First-principles data

HgZnSeTe in Pmm2 by GGA-PBE => lowest optical phonon at the zone centre (negative if imaginary) 34.28 cm⁻¹
BiTlSSe in P4/mmm by SevenNet-l3i5 (machine-learned potential) => elastic constant C44 10.82 GPa, Poisson's ratio (Hill average) 0.362, longitudinal speed of sound in a polycrystal 3.000 km/s, transverse speed of sound in a polycrystal 1.393 km/s, elastic Debye temperature 154.6 K
Al2PAs in R3m by GGA-PBE => hole mass (harmonic mean over directions) 0.285 m_e
TaBiBa2O6 in Pmm2, under uniaxial strain of +2% in the [001] direction by GGA-PBE => volume 18.4 Å³ per atom
GaAlMg14 in Amm2 by PBE+D3(BJ)-ATM => density of states within about 0.4 eV of the Fermi level 0.390 states/eV per atom
BiCd2Ba2AsF2 in P4mm, -1% biaxial strain parallel to (001) by GGA-PBE => hole mass (harmonic mean over directions) 0.246 m_e, energy relative to the unstrained cell 1.187 meV/atom, mean in-plane stress, positive in tension -0.745 GPa
WZrGe in Ima2, using the ZrWSi cell parameters by GGA-PBEsol => mean distance to the nearest neighbour 2.612 Å, mean distance from the Ge site to its 10 nearest neighbours 2.633 Å
AgCuCl2 in P-4m2, external pressure of 1 GPa by GGA-PBE => theoretical smallest direct gap 0.405 eV
YKS2 in R-3m, external pressure of 2 GPa by CHGNet 0.3.0+D3(BJ) (machine-learned potential) (remark: without LO-TO splitting) => top optical phonon 240 cm⁻¹
platinum(IV) sulfide (PtS2) in P-3m1 by DFT-LDA (remark: without LO-TO splitting) => top optical phonon 349 cm⁻¹ [expt.: PtS2 (P-3m1): highest zone-centre phonon = 343 cm⁻¹ (film, Raman)]
Ca2VN3 in C2/c, +2.25% biaxial strain in the (001) plane, other dimensions held by PET-OMAD-S (machine-learned potential) => energy relative to the unstrained cell 9.357 meV/atom, mean in-plane stress, positive in tension 4.580 GPa
Ti2PbSrO6 in Pmm2, [001]–[100] shear strain: +3% by DFT-LDA (remark: doubtful) => hole mass (harmonic mean over directions) 1.006 m_e